When MoP2H (R-3m) is calculated with DFT-HSE06, the calculated electronic band gap is 1.1 eV. We ran GW (G0W0 from r²SCAN) on hexagonal HgO (P3121) (start: r²SCAN) and found that its calculated electronic band gap is 2.5 eV. As measured, HgO (Pnma) has a band gap of 1.9 eV (powder). When CsRbHfF6 (F-43m) is calculated with DFT-HSE06, the calculated electronic band gap is 9.4 eV. When Ag2HgSI2 (Cmc21) is calculated with DFT-HSE06, the calculated electronic band gap is 2.4 eV. When K3Cu3P2 (R-3m) is calculated with an optimally tuned hybrid with spin-orbit coupling, the calculated electronic band gap is 2.3 eV. When NaAuTe (Pnma) is calculated with DFT-HSE06, the calculated electronic band gap is 1.7 eV. We ran G0W0 with spin-orbit coupling on ordered Mg0.5Cd0.5SnP2 (I-4) and found that its calculated electronic band gap is 1.8 eV. We ran DFT-HSE06 on MoSi2As2 (R3m) (no spin) and found that its calculated electronic band gap is 0.8 eV. We ran DFT-HSE06 on orthorhombic PrGaO3 (remark: 4f levels left out) and found that its calculated electronic band gap is 5.5 eV. When AgScO2 (P63/mmc) is calculated with DFT-HSE06, the calculated electronic band gap is 3.6 eV. When AgScO2 (R-3m) is measured, the optical gap is 3.8 eV (powder, diffuse reflectance). When LuI2Br (C2) is calculated with DFT-HSE06, the calculated electronic band gap is 4.0 eV. We ran r²SCANh on Mg2OsH6 (R-3) and found that its calculated electronic band gap is 4.6 eV. When Mg2PbBi2 (P-3m1) is calculated with DFT-HSE06, the calculated electronic band gap is 0.7 eV. We ran DFT-HSE06 on CuSiAsS (Pca2_1) and found that its calculated electronic band gap is 1.6 eV. When SnI2O6F2 (P2_1) is calculated with r²SCAN+rVV10, the calculated electronic band gap is 4.0 eV. Experimentally, it has a band gap of 4.08 eV. We ran DD-RSH-CAM with spin-orbit coupling on Ra2LuSbO6 (Fm-3m) and found that its calculated electronic band gap is 6.5 eV. When ScNbS4 (P2) is calculated with DFT-r2SCAN, the calculated electronic band gap is 1.1 eV. When Sc3IF8 (P4/mmm) is calculated with DFT-HSE06, the calculated electronic band gap is 3.4 eV. When NaRh2Ge (Fm-3m) is calculated with DFT-PBEsol, the calculated electronic band gap is 0.0 eV. When BaTaO2N (Ima2) is calculated with DFT-HSE06, the calculated electronic band gap is 2.3 eV. In experiments on BaTaO2N (Pm-3m), the band gap is 1.88 eV (powder, UV-vis diffuse reflectance). When In2Sn3I2 (P-4m2) is calculated with DFT-HSE06, the calculated electronic band gap is 0.1 eV. When MoF3 (R-3c) is calculated with r²SCAN+U, the calculated electronic band gap is 4.3 eV. When Ta3MoNi4Si4 (Pm) is calculated with DFT-r2SCAN, the calculated electronic band gap is 0.0 eV. When CuCoS4 (P21/c) is calculated with DFT-r2SCAN, the calculated electronic band gap is 0.0 eV. When AuTl2 (I4/mcm) is calculated with DFT-r2SCAN, the calculated electronic band gap is 0.0 eV. Experiment gives AuTl2 (I4/mcm) a band gap of 0 eV (CuAl2 type (C16), metastable, a metal, no gap). We ran r²SCAN+rVV10 on Ta3O7F (Pmma) and found that its calculated electronic band gap is 2.8 eV. We ran DFT-HSE06 on KAg2P (Fddd) and found that its calculated electronic band gap is 1.3 eV. When Cs2IBrF2 (I4mm) is calculated with DFT-HSE06, the calculated electronic band gap is 3.2 eV. We ran DD-r²SCANH with spin-orbit coupling on BaAg2SiS4 (I222) and found that its calculated electronic band gap is 2.4 eV. Experiment gives BaAg2SiS4 (I-42m) a band gap of 2.32 eV (powder, diffuse reflectance). When HfZr2B4Cl2 (P-3m1) is calculated with optB86b-vdW, the calculated electronic band gap is 0.0 eV. We ran DFT-HSE06 on ZnTeO3 (P6_3) and found that its calculated electronic band gap is 4.9 eV. We ran DFT-HSE06 on LiSi6S (R-3m) and found that its calculated electronic band gap is 1.3 eV.